* Nb1 O4 Rh1(010) slab (#13), 17.1 Å film: r²SCAN+D3(BJ) ionisation energy 6.75 eV
* ordered HfPtS$_{1.5}$Se$_{2.5}$ (#8), two-dimensional (2D) nanosheet, 2 layers: MGGAC (remark: doubtful) ionisation energy 6.15 eV
* ordered Cd$_{0.8}$Zn$_{0.2}$S$_{0.2}$Te$_{0.8}$(100) slab (#44), 4.4 Å film: PBEsol ionisation energy 5.26 eV
* Br2 H1 Tl1(100) slab (#140), 11.0 Å film: PBEsol ionisation energy 6.04 eV
* Ag1 Ge1 In1 O4(100) slab (#82), 8.1 Å film: PBEsol ionisation energy 6.83 eV
* stannite CuZn$_{2}$InS$_{4}$(100) slab (#121), 8.1 Å film: PBEsol ionisation energy 5.03 eV
* ordered Hf$_{0.8}$Zr$_{0.2}$S$_{0.8}$Se$_{1.2}$ (#8), two-dimensional (2D) nanosheet, 1 layer: rVV10 ionisation energy 5.88 eV
* K1 Na1 Rb1 Sb1(110) slab (#216), 5.8 Å film: HSE06 ionisation energy 2.10 eV
* Cl2 F2 La2 Se1 (#166), two-dimensional (2D) nanosheet, 2 layers: rev-vdW-DF2 ionisation energy 6.86 eV
* S1 Se1 Sn1 (#15), two-dimensional (2D) nanosheet, 2 layers: HISS ionisation energy 7.17 eV
* PbSnSSe (R3m), (11-20) surface, 8.4 Å film: r2SCAN (remark: doubtful: the cells may differ in a second way, such as a distortion that only some of them made, so their differences needn't come from the stated change) ionisation energy 4.45 eV
* Mg3SSe2 (Immm), (100) surface, 7.6 Å film: PBEsol ionisation energy 5.15 eV
* Zr2S3Se (C2/m), sheet, 2 layers: HSE03 ionisation energy 6.56 eV; vs observed: ZrS1.5Se0.5 (alloy, P-3m1): ionisation energy 6.74 eV ((001) face, photoemission threshold)
* ordered Cd$_{0.5}$Hg$_{0.5}$S$_{0.25}$Te$_{0.75}$(11$\bar{2}$0) slab (#160), 9.0 Å film: PBEsol ionisation energy 5.22 eV
* InGaNAs (Cm), (010) surface, 3.7 Å film: PBEsol ionisation energy 5.27 eV
* S6 Sn1 Ti1 Zr1 (#146), two-dimensional (2D) nanosheet, 2 layers: HSE06+D3(BJ) (remark: doubtful: the cells may differ in a second way, such as a distortion that only some of them made, so their differences needn't come from the stated change) ionisation energy 7.15 eV
* monoclinic EuI$_{2}$(010) slab, 8.1 Å film: HSE06 ionisation energy 4.72 eV
* dehydroxylated pyrophyllite (Al$_{2}$Si$_{4}$O$_{11}$) (#2), two-dimensional (2D) nanosheet, 2 layers: HSE06+D3 ionisation energy 8.13 eV
* MgAs2O6 (P-31m), (11-20) surface, 4.8 Å film: PBEsol ionisation energy 7.71 eV
* O1 Zn1(001) slab (#61), 8.4 Å film: HSE06 ionisation energy 6.85 eV; vs observed: O1 Zn1 (P63mc): ionisation energy 7.82 eV (photoemission threshold)
* Cd2 Hg1 S1 Se2(11$\bar{2}$0) slab (#156), 6.4 Å film: HSE06 ionisation energy 6.09 eV
* Se3 Sn2 Sr1, thin (010)-oriented layer, about 11 Å thick (on the ordered crystal's own axes), with Te for the outermost Se: mTASK ionisation energy 4.40 eV
* Ba1 Nb2 O8 Sn1(100) slab (#12), 9.0 Å film: HSE06 ionisation energy 6.95 eV
* ordered CdS$_{0.5}$Se$_{0.5}$(11$\bar{2}$0) slab (#156), 4.2 Å film: PBEsol ionisation energy 6.00 eV
* Hf2 S5 Se1 Ti1, two-dimensional (2D) nanosheet: HSEsol ionisation energy 6.60 eV
* ordered W$_{0.5}$Mo$_{0.5}$S$_{0.5}$Te$_{1.5}$ (#11), two-dimensional (2D) nanosheet, 2 layers: mTASK ionisation energy 4.20 eV
* Br2 Nb1 O1, indium at the niobium position in a sheet, 1 in 8: r²SCAN+SOC ionisation energy 5.77 eV
* HfPTe (Immm), (100) surface, 10.8 Å film: HSEsol ionisation energy 4.73 eV
* ZnBi2O4 (C2/m), (010) surface, 3.4 Å film: HSE12s+SOC ionisation energy 6.75 eV
* Ca1 Mg1 P4 Si2(100) slab (#82), 12.6 Å film: r2SCAN ionisation energy 5.48 eV
* perovskite YGaO$_{3}$(100) slab, 8.3 Å film: r2SCAN ionisation energy 6.42 eV
* MgZnSe2 (Pmn21), (100) surface, 10.2 Å film: HSEsol ionisation energy 6.58 eV